- LuOF (lutetium oxyfluoride) [F-43m]: r2SCAN net magnetic moment μ 0.00 μB/atom
- W2AlLiSi3N8 [Cm], temperature: 300: r2SCAN c-axis phonon thermal conductivity κph at T = 300 K (Boltzmann transport equation, r²SCAN meta-GGA) 137.14 W/(m·K)
- Ti3Y2O9 [Pnma]: r2SCAN bulk modulus 184 GPa
- RuTe2 (ruthenium ditelluride) [Pa-3], temperature: 600, bands: hse06, doping: 21: r2SCAN's bands fitted to HSE06's (with spin-orbit coupling) Eg used (HSE06+SOC, < 0 for band overlap) 0.72 eV
- CuCsO2 [R-3]: r2SCAN+U cell volume per atom 20.2 A^3/atom [measured: CuCsO2 (Cmcm): volume 21.59 Å³/atom (diffraction)]
- VS2 [P63/mmc]: HSE06+D3 net magnetic moment μ 0.00 μB/atom
- Zn3Au2 [Cmcm], wavelength: 633, thickness: 10: r2SCAN+rVV10, from the optical spectrum free-carrier plasma energy 7.81 eV
- B2CS [I-42d]: AMSET without the carriers' screening of phonons (r2SCAN's bands fitted to HSE06's, with spin-orbit coupling) polar optical phonon (POP) fraction of intrinsic hole scattering at 600 K 60 %, best-to-worst-axis S²σ ratio at 600 K from AMSET, at the hole concentration that maximises the best-axis S²σ 1.1, maximum p-type power factor along the best axis at 600 K from AMSET 28.9 μW/(cm K²), p-type conductivity at p = 10¹⁹ cm⁻³ and 600 K (AMSET) 127 S/cm, hole mobility at p = 10¹⁹ cm⁻³ and 600 K (AMSET) 79 cm²/(V s)
- W6FeO12 [R3]: r2SCAN modulus of elasticity in shear 54 GPa, Young modulus 142 GPa
- Y2NaSeS2 [P6_3/mmc]: r2SCAN E_f -2.06 eV atom⁻¹
- Ce3La2CaBa2O12 [Amm2]: r2SCAN bulk modulus 101 GPa
- RbSr2BiO5 [Immm], (011) surface, another cut: r2SCAN (remark: may be polar) E_surf 0.96 J/m²